First-principles data

crystal & space group & system & theory & result & lab value \\
\hline
bismuth iron oxide & Pcca & (012)-oriented surface & r2SCAN+U & surface energy 0.70 J/m² & - \\
tetragonal spinel ferrous chromite & - & - & DFT-r2SCAN & volume 10.4 Å³ per atom & FeCr2O4 (Fd-3m): volume 10.50 Å³/atom (diffraction) \\
LiRhAl2 & R-3m & (0001)-oriented surface & DFT-r2SCAN & work function 3.44 eV & - \\
MgSc2O4 & P4_122 & - & HSEsol & volume 11.5 Å³ per atom & - \\